At the SOGGA level, ZrGa2 (space group P6/mmm) (remark: without LO-TO splitting) shows a highest zone-center phonon frequency of 303 cm⁻¹.
According to GGA-PBEsol, GaAl2As2P (space group #8) (remark: without LO-TO splitting) has a highest zone-center phonon frequency of 415 cm⁻¹.
According to r²SCAN, trigonal AgC2N3 (under uniaxial strain of +1% in the [1-100] direction) (remark: without LO-TO splitting) has a highest zone-center phonon frequency of 2390 cm⁻¹.
At the r²SCAN level, Sr2HfS4 (space group Pbam) (+1% uniaxial strain along [010], other dimensions held) (remark: without LO-TO splitting) shows a highest zone-center phonon frequency of 335 cm⁻¹.
According to vdW-DF-cx, Li5PS (space group #123) (remark: without LO-TO splitting) has a highest zone-center phonon frequency of 484 cm⁻¹.
According to r²SCAN, RbPtO6I (space group P312) (on the lattice of KPtO6I) (remark: without LO-TO splitting) has a highest zone-center phonon frequency of 686 cm⁻¹.
According to HSE, ZnMoO4 (space group #13) (under biaxial strain of -4.5% in the (100) plane) (remark: without LO-TO splitting) has a highest zone-center phonon frequency of 927 cm⁻¹. In experiments on unstrained ZnMoO4 (P2/c), the highest zone-centre phonon is 878 cm⁻¹ (powder, FT-Raman).
According to PET-OMat-S (machine-learned potential), AlPtNiZn (space group #119) (remark: without LO-TO splitting) has a highest zone-center phonon frequency of 282 cm⁻¹.
At the SevenNet-0+D3(BJ) (machine-learned potential) level, In2GaAsSb2 (space group #156) (under biaxial strain of +1.5% in the (0001) plane) (remark: without LO-TO splitting) shows a highest zone-center phonon frequency of 199 cm⁻¹.
According to GGA-PBEsol, ordered Ba0.5Ca0.5ZnPb (space group #164) (remark: without LO-TO splitting) has a highest zone-center phonon frequency of 186 cm⁻¹.
At the HSE level, MoAgCu2 (space group #25) (remark: without LO-TO splitting) shows a highest zone-center phonon frequency of 231 cm⁻¹.
According to r²SCAN, ZnIr2Sn2 (space group P-3m1) (remark: without LO-TO splitting) has a highest zone-center phonon frequency of 193 cm⁻¹.
According to HSE, RbHgAuS2 (space group Cmme) (remark: without LO-TO splitting) has a highest zone-center phonon frequency of 335 cm⁻¹.
At the GGA-PBEsol level, MgNbRh2 (space group #123) (remark: without LO-TO splitting) shows a highest zone-center phonon frequency of 305 cm⁻¹.
According to GGA-PBEsol, ordered Mg0.25Cd0.75Te (space group #156) (under uniaxial strain of +1% in the [1-100] direction) (remark: without LO-TO splitting) has a highest zone-center phonon frequency of 255 cm⁻¹.
According to MACE-MPA-0 (machine-learned potential), ScBN2 (space group #160) (remark: without LO-TO splitting) has a highest zone-center phonon frequency of 1025 cm⁻¹.